Computed values

## CsCl-type CdCa
PET-OMAD-S (machine-learned potential) results
arithmetic mean of the Voigt and Reuss shear moduli: 19.81 GPa
Young's modulus E in the Hill approximation: 50.26 GPa
elastic modulus C11: 50.42 GPa
elastic modulus C12: 29.07 GPa
elastic modulus C44: 29.94 GPa
νH: 0.269

## tetragonal AlPSe4 [I-4]
DFT (PBEsol) results
arithmetic mean of the Voigt and Reuss shear moduli: 13.87 GPa
Young's modulus E in the Hill approximation: 34.23 GPa
elastic modulus C11: 38.46 GPa
elastic modulus C12: 2.61 GPa
elastic modulus C13: 20.87 GPa

## trigonal AlMoN2 [P3m1]
PET-OMat-S (machine-learned potential) results
arithmetic mean of the Voigt and Reuss shear moduli: 72.58 GPa
Young's modulus E in the Hill approximation: 195.3 GPa
elastic modulus C11: 282.7 GPa
elastic modulus C12: 194.2 GPa
elastic modulus C13: 114.6 GPa
elastic modulus C33: 501.5 GPa

## zinc-blende ZnO, biaxially strained by -1% in the (111) plane
DFT (PBEsol) results
arithmetic mean of the Voigt and Reuss shear moduli: 37.55 GPa
Young's modulus E in the Hill approximation: 104.2 GPa
E_strained − E_unstrained: 2.277 meV atom⁻¹
average in-plane stress (tensile positive): -2.338 GPa
νH: 0.387
observed: unstrained ZnO (P63mc): shear modulus 44.2 GPa, Young's modulus 125 GPa (polycrystal, 298 K), Poisson's ratio 0.34

## pyrite-type osmium diselenide
DFT (PBEsol) results
arithmetic mean of the Voigt and Reuss shear moduli: 115.3 GPa
Young's modulus E in the Hill approximation: 285.5 GPa
elastic modulus C11: 385.6 GPa
elastic modulus C12: 79.99 GPa
elastic modulus C44: 95.31 GPa
νH: 0.238

## B1 strontium monoxide
DFT (PBEsol) results
arithmetic mean of the Voigt and Reuss shear moduli: 59.45 GPa
Young's modulus E in the Hill approximation: 147.2 GPa
elastic modulus C11: 185.6 GPa
elastic modulus C12: 47.91 GPa
elastic modulus C44: 53.90 GPa
observed: shear modulus 60.7 GPa (240 K, Hill average of single-crystal elastic constants), Young's modulus 143 GPa (cubic, polycrystal, 293 K), C11 160.1 GPa (rock salt, single crystal), C12 43.5 GPa (rock salt, single crystal), C44 59 GPa (cubic, single crystal, 300 K)

## zinc-blende cadmium(II) selenide [F-43m]
DFT (PBEsol) results
arithmetic mean of the Voigt and Reuss shear moduli: 15.34 GPa
Young's modulus E in the Hill approximation: 41.92 GPa
relative energy vs. the wurtzite polymorph: -1.20 meV atom⁻¹
νH: 0.366
polycrystalline longitudinal sound velocity: 3.592 km/s
observed: CdSe (F-43m): Young's modulus 53 GPa (film, on GaSb (211)B substrate, nanoindentation); CdSe (P63mc): shear modulus 15.29 GPa (polycrystal, 295 K, from pulse-echo speeds of sound), Poisson's ratio 0.37, longitudinal speed of sound 3.63 km/s

## GaBP2 [R3m], +5.4% shear strain between [0001] and [1-100]
DFT (PBEsol) results
arithmetic mean of the Voigt and Reuss shear moduli: 76.23 GPa
Young's modulus E in the Hill approximation: 185.8 GPa
E_strained − E_unstrained: 10.02 meV atom⁻¹
tangential stress: 3.676 GPa
νH: 0.218
polycrystalline longitudinal sound velocity: 7.470 km/s

## rhombohedral HgBa [R-3m]
PET-OMAD-S (machine-learned potential) results
arithmetic mean of the Voigt and Reuss shear moduli: 14.08 GPa
Young's modulus E in the Hill approximation: 35.94 GPa
elastic modulus C11: 46.66 GPa
elastic modulus C12: 17.51 GPa
elastic modulus C13: 16.00 GPa
elastic modulus C33: 48.24 GPa

## K2PtC2 [P-3m1]
PET-OMAD-S (machine-learned potential) results
arithmetic mean of the Voigt and Reuss shear moduli: 19.39 GPa
Young's modulus E in the Hill approximation: 50.52 GPa
elastic modulus C11: 41.26 GPa
elastic modulus C12: 19.37 GPa
elastic modulus C13: 9.22 GPa
elastic modulus C33: 348.5 GPa

## cubic Zn3MgO4 [Pm-3m]
DFT (PBEsol) results
arithmetic mean of the Voigt and Reuss shear moduli: 82.47 GPa
Young's modulus E in the Hill approximation: 214.7 GPa
highest zone-center phonon frequency of the computed cell: 474.6 cm⁻¹
energy of mixing ΔE_mix (reference states: MgO and ZnO, both in space group Fm-3m): -6.230 meV atom⁻¹
νH: 0.302
polycrystalline longitudinal sound velocity: 6.896 km/s

## trigonal Ag2ZnLa3 [P-3m1]
PET-OMAD-S (machine-learned potential) results
arithmetic mean of the Voigt and Reuss shear moduli: 7.11 GPa
Young's modulus E in the Hill approximation: 20.40 GPa
highest zone-center phonon frequency of the computed cell: 111.9 cm⁻¹
energy of mixing ΔE_mix (reference states: LaZn and LaAg, both in space group Pm-3m): 1.683 meV atom⁻¹
νH: 0.435
polycrystalline longitudinal sound velocity: 2.899 km/s